Calculated properties

Compound  Space group  Case  Theory  Remark  Result  expt.
CaPt3Si2  P6/mmm  on the lattice of CaNi3Si2  PBEsol  -  computed band gap 0.00 eV  -
Pt3Co4Mn3  P3m1, No. 156  -  vdW-DF2  doubtful: the run may have ended in a false, metastable or unconverged electronic or spin state  formation energy 0.05 eV/atom  -
Hf4CN  Cmmm  -  TM  -  density of states within about 0.2 eV of the Fermi level 0.441 states/eV per atom  -
C4H6N2O4  P-1  -  r²SCAN+D3(BJ)-ATM  -  volume 8.8 Å³/atom  volume = 9.08 Å³/atom (150 K, diffraction)